DFT results

With DFT-PBE, we obtain for hexagonal BaVSe3 (No. 194) (-3% equibiaxial strain in (0001)) a net magnetization of 0.22 Bohr magnetons per atom.

With DFT-PBE, we obtain for tetragonal CaNi2Si2 (No. 139) a V/N of 15.4 Å³/atom.

Calculations on cubic Mg3ZnO4 (No. 221) with DFT (LDA) yield a ΔE (vs. P3m1 phase) of -100.1 meV atom⁻¹.

Calculations on ThCr2Si2-type BaPd2As2 with DFT-PBE yield a ρ of 7.627 g/cm³, a mean nearest-neighbour distance of 2.770 angstrom, a lattice constant a of 4.524 angstrom, a c-axis lattice parameter of 10.64 angstrom and a mean bond length between the Ba site and its 16 nearest neighbours of 3.492 angstrom. When BaPd2As2 (I4/mmm) is measured, a = 4.486, c = 10.315 Å (high-temperature form, ThCr2Si2 type).

Calculations on a 2D sheet of WO2 (tungsten dioxide) with rev-vdW-DF2 yield an ionization potential (IP) of 6.90 eV.

With DFT-PBE, we obtain for tetragonal Al4P3As (No. 115) an electron band mass of 0.32 mₑ.

With MACE-MPA-0 (machine-learned potential), we obtain for rhombohedral YInGa2O6 (No. 146) a shear modulus (VRH average) of 64.07 GPa, an aggregate Young's modulus Y (VRH) of 169.9 GPa, a single-crystal elastic constant C11 of 274.1 GPa, a single-crystal elastic constant C12 of 142.2 GPa, a single-crystal elastic constant C13 of 106.4 GPa and a single-crystal elastic constant C33 of 224.1 GPa.

With DFT-HSE06, we obtain for rhombohedral lanthanum aluminate (under 3 GPa) a theoretical minimum vertical band gap of 5.547 eV. As measured, LaAlO3 (R-3c) at ambient pressure has a band gap of 5.6 eV (single crystal, optical measurement).

Calculations on SbGaS2Te (Imm2) with r²SCAN0 yield a theoretical band gap Eg of 1.03 eV.

Calculations on tetragonal CoPtPdNi (No. 99) with SCAN yield a N(E) within ~0.2 eV of EF of 0.976 states/eV per atom, an average band velocity magnitude at EF of 3.688 10⁵ m/s, a spin polarisation in the vicinity of the Fermi level of -70.25 % and a largest atomic spin magnetic moment of 2.189 μ_B.

Calculations on monoclinic Ta2W3NbC6 (No. 8) with DFT-PBE (remark: doubtful: it includes the strain energy of another functional's geometry) yield an E_form of -0.21 eV per atom.

With DFT-PBEsol, we obtain for Cd3ZnSe4 (P3m1) (-2.25% biaxial strain in the (0001) plane, other dimensions held) a mean nearest-neighbour distance of 2.528 angstrom, a d_min(Zn–first shell) of 2.418 angstrom and a distance from zinc to the furthest atom in its first coordination sphere of 2.480 angstrom.

With DFT-r2SCAN, we obtain for TiSiC2 (P63mc) (remark: doubtful: it includes the strain energy of another functional's geometry) an E_form of -0.25 eV per atom.

Calculations on trigonal TiSi2C3 (No. 156) (under biaxial strain of -4.5% in the (0001) plane, other dimensions fixed) with DFT-PBEsol yield a mean nearest-neighbour distance of 1.855 angstrom, a d_min(C–first shell) of 1.834 angstrom and a distance from carbon to the furthest atom in its first coordination sphere of 2.034 angstrom.

With DFT-PBE, we obtain for hexagonal ZnSe (zinc selenide) (No. 186) (with the lattice vectors of MnSe) a mean nearest-neighbour distance of 2.563 angstrom and a mean bond length between the Zn site and its 4 nearest neighbours of 2.572 angstrom.

Calculations on rhombohedral In4AsSb3 (No. 160) with LAK (remark: doubtful) yield a N(E) within ~0.2 eV of EF of 0.012 states/eV per atom.